Task: estimate the PBEsol result for wurtzite gallium monoarsenide (uniaxial strain ε = -2.4% along [11̄00]).
Answer: energy relative to the unstrained cell 4.705 meV/atom and uniaxial stress, positive in tension -2.689 GPa

Q: What does PBEsol give for Ag₉BiGeIn (space group P3m1)?
A: The density of states within about 0.4 eV of the Fermi level is 0.330 states/eV per atom.

Task: estimate the r2SCAN result for LaCu₂Sn₂ intermetallic (space group P4/nmm) (uniaxial strain ε = +3% along [001]).
Answer: mean transverse strain -0.994 %

When LiI (Fm-3m) is measured, the volume is 27.00 Å³/atom (diffraction).
Task: estimate the PBE result for rock-salt lithium iodide.
Answer: volume 27.7 Å³/atom

Q: What does PBE give for Ga₂AlP₃ (gallium aluminum phosphide) (space group P3m1) (under biaxial strain of -1% in the (112̄0) plane)?
A: The lattice constant a is 3.870 Å, the lattice constant c is 9.438 Å, the density is 3.492 g/cm³, the mean distance to the nearest neighbour is 2.365 Å, the shortest distance from Ga to its first shell of neighbours is 2.365 Å and the longest distance from Ga to its first shell of neighbours is 2.380 Å.

In the lab, LaFeO3 (perovskite, Pnma) shows a density of 6.631 g/cm³ (from unit-cell volume).
Task: estimate the PBEsol result for lanthanum iron oxide (LaFeO₃) (space group R3̄c) ((0001)-layered antiferromagnetic order).
Answer: lattice constant a 5.506 Å, lattice constant c 13.56 Å, density 6.832 g/cm³ and mean distance to the nearest neighbour 2.065 Å

In experiments on CoRh2O4 (spinel, Fd-3m) at ambient pressure, a = 8.495 Å.
Task: estimate the PBE result for CoRh2O4 (space group Fd-3m) (at 2 GPa).
Answer: lattice constant a 8.526 Å, density 7.046 g/cm³, mean distance to the nearest neighbour 1.998 Å, shortest distance from Co to its first shell of neighbours 1.972 Å, longest distance from Co to its first shell of neighbours 1.972 Å and change in volume -1.066 %

Q: What does PBE give for In₃GaSb₄ (indium gallium antimonide) (space group P4̄3m)?
A: The Vickers hardness (empirical estimate) is 3.138 GPa, the longitudinal speed of sound in a polycrystal is 3.504 km/s, the transverse speed of sound in a polycrystal is 1.967 km/s and the elastic Debye temperature is 199.6 K.

Task: estimate the AM05 result for RbKCa₂F₆ (rubidium potassium calcium fluoride) (space group Fm3̄m).
Answer: computed smallest direct gap 6.501 eV

Q: What does PET-MAD-S 1.6 (machine-learned potential) give for Sr₂PtPd₃As₄ (strontium platinum palladium arsenide) (space group Cm) (under biaxial strain of +1.2% in the (001) plane)?
A: The volume is 20.4 Å³/atom.

Q: What does HSE06@PBE give for S₃SeSn₂ (space group P3m1)?
A: The computed band gap is 1.25 eV.

Q: What does HSE06 give for SSeV (space group P3m1) (remark: doubtful)?
A: The net magnetic moment is 0.37 μB/atom.